Calculated properties

formula; space group; case; observed; functional; remark; result
filled beta-Mn-type Pt₂Mo₃N; -; (111) surface; -; DFT-r2SCAN; -; surface energy 2.70 J/m²
Al₄V₂Hf; I4/mmm; -; -; DFT-r2SCAN; -; bulk modulus 126 GPa
Al₅Pd₆; Immm; O in an interstitial position (Oᵢ); -; DFT-r2SCAN; with the framework broken; binding energy of one added O atom 2.87 eV
Heusler SnTiPd₂; Fm3̄m; (110) surface; -; DFT-r2SCAN; -; work function 4.43 eV
Hf₅N₂; C2/c; (112) surface; -; r²SCAN+rVV10; -; surface energy 2.32 J/m²
InCd₂LiS₄; Cm; -; -; r²SCAN+rVV10; -; net magnetic moment 0.00 μB per atom
RbBO2; R-3c; (01-12) surface; -; DFT-r2SCAN; -; ionization potential 4.12 eV
Ag2BiO3; Pnn2; -; -; DFT-r2SCAN; -; bulk modulus 109 GPa
AlZr₄C₃; P6₃/mmc; -; -; r²SCAN, for its lowest face; -; "surface energy 1.91 J/m²; work function 3.33 eV"
Fe₉Zr₂Hf; P3m1; -; -; DFT-r2SCAN; -; "shear modulus 85 GPa; Young's modulus 215 GPa"
cubic perovskite VSrO₃; -; double counting: following, kelvin: 600; -; r²SCAN+DMFT at 600 K, paramagnetic; -; paramagnet's gap by DMFT 0.0 eV
V₂BaO₆; C222; -; -; DFT-HSE06; -; volume 15.9 Å³ per atom
CuLi₂Ge; F4̄3m; (110) surface; -; r²SCAN+rVV10; -; work function 4.00 eV
WZnO₄; P2/c; -; -; r²SCAN+rVV10; -; "shear modulus 60 GPa; Young's modulus 161 GPa"
ThOTe; P4/nmm; -; volume = 21.27 Å³/atom (100 K, diffraction); r²SCANh; -; volume 24.4 Å³ per atom
Sr8RhZr7O24; P-1; (11-1) surface; -; DFT-r2SCAN; -; surface energy 1.35 J/m²